1. Y3Sc3FeSb2 (space group Amm2): r²SCAN volume 24.4 Å³/atom
2. TiMo7 (space group C2/m), -2% uniaxial strain along [001]: LDA volume 14.9 Å³/atom
3. LaRu2Ge2 (space group I4/mmm), at 8 GPa: RPBE density of states within about 0.2 eV of the Fermi level 0.446 states/eV per atom
4. WV3Si2Ge2 (space group Pm), +1.5% shear strain between [010] and [100]: GGA-PBEsol density of states within about 0.2 eV of the Fermi level 0.659 states/eV per atom, energy relative to the unstrained cell 0.026 meV/atom, shear stress 0.077 GPa
5. ordered Ta0.5Nb0.5WCN (space group Pmm2), +4.5% biaxial strain in the (001) plane, other dimensions held: GGA-PBE density of states within about 0.2 eV of the Fermi level 0.085 states/eV per atom
6. Ga3NO3 (space group P63/m), -2.4% biaxial strain in the (10-10) plane: GGA-PBEsol volume 12.7 Å³/atom
7. YVO4 (space group Cmmm), at 7.5 GPa: GGA-PBE volume 11.9 Å³/atom; vs expt.: YVO4 (I41/amd) at ambient pressure: volume 13.28 Å³/atom (diffraction)
8. In5BN6 (space group Cm): PET-MAD-S 1.6 (machine-learned potential) energy of formation -0.07 eV/atom
9. Pt3Fe2Ni5 (space group P4/mmm): GGA-PBEsol net moment 0.90 μB/atom
10. Sc3CoC4 (space group Immm): GGA-PBEsol (remark: doubtful: it includes the strain energy of another functional's geometry) energy of formation -0.53 eV/atom
11. ordered In0.5Ga0.5P0.75As0.25 (space group Pmm2), -2% uniaxial strain along [100]: PET-OMAD-S (machine-learned potential) energy relative to the unstrained cell 2.730 meV/atom, uniaxial stress, positive in tension -1.891 GPa
12. ordered Al0.25Ga0.75As (space group P1), Cm order with 42% unlike pairs: LDA volume 22.3 Å³/atom